First-principles data

When CaMnTe2 (C2/m) is calculated with revPBE, the electron band mass is 0.57 m0. When Pb2AlTaO6 (P4/mmm) is calculated with PBE, the E_f is -2.21 eV/atom. We ran r2SCAN on LiCaGaAs2 (P3m1) (-2.4% biaxial strain in the (0001) plane) and found that its ΔE vs. the undeformed cell is 9.851 meV per atom and its average in-plane stress (tensile positive) is -3.173 GPa. We ran optB86b-vdW on SrTiNi2Zn (Amm2) (-1% (001) biaxial strain) and found that its calculated energy band gap is 0.00 eV. We ran PBE on Ti3Co3GeSi2 (P-62m) and found that its cell volume per atom is 13.3 Å^3/atom. When TlAsO4 (I-4) is calculated with LDA (remark: doubtful: it relaxed to a cell whose proportions differ from the given one's by over 8%), the calculated smallest valence-to-conduction band gap at the same k-point is 1.843 eV. We ran PBEsol on NbZrGe2O8 (P-4m2) and found that its lattice parameter a is 3.460 Å, its unit-cell parameter c is 10.54 Å, its ρ is 6.018 g cm⁻³, its average nearest-neighbour interatomic distance is 1.947 Å, its minimum first-shell distance around O is 1.902 Å and its longest center-to-vertex distance in the O coordination polyhedron is 1.998 Å. We ran PBEsol on In2Ga3AlN6 (P3m1) and found that its ρ is 7.409 g cm⁻³, its average nearest-neighbour interatomic distance is 2.142 Å, its lattice parameter a is 3.066 Å, its unit-cell parameter c is 15.13 Å and its mean In-site bond distance (CN = 6) is 2.279 Å. When Mg2ZnO3 (P-3m1) (-2.4% (0001) biaxial strain) is calculated with rigid-ion Morse (force field), the cell volume per atom is 9.1 Å^3/atom. We ran PBEsol on MgLa2S4 (Fd-3m) (at 1.5 GPa) and found that its lattice parameter a is 11.43 Å, its ρ is 3.825 g cm⁻³, its average nearest-neighbour interatomic distance is 2.600 Å, its minimum first-shell distance around La is 2.843 Å, its longest center-to-vertex distance in the La coordination polyhedron is 2.843 Å and its volume change is -2.443 %. When YIn2AlO6 (R3) is calculated with PBEsol, the arithmetic mean of the Voigt and Reuss shear moduli is 72.60 GPa, the modulus of elasticity (Hill average) is 189.6 GPa, the second-order elastic constant C11 is 307.9 GPa, the second-order elastic constant C12 is 155.0 GPa and the second-order elastic constant C13 is 100.9 GPa. We ran BLYP on Zr10Al7 (P-31m) and found that its mean density of states in a window of roughly ±0.4 eV centred on E_F is 1.002 states/eV per atom. We ran PBE on a sheet of ordered Hf0.5Ti0.5S3 (remark: doubtful) and found that its valence band maximum below the vacuum level is 5.74 eV. We ran PBEsol on GaAl3N4 (P-4m2) (at 20 GPa) and found that its cell volume per atom is 9.8 Å^3/atom. We ran LDA on trigonal Te (P3121) and found that its cell volume per atom is 30.9 Å^3/atom. As measured, it has a volume of 34.00 Å³/atom (diffraction). When SnGe2Se3 (Cm) (+0.8% (001) biaxial strain) is calculated with SevenNet-0 (machine-learned potential), the cell volume per atom is 26.2 Å^3/atom.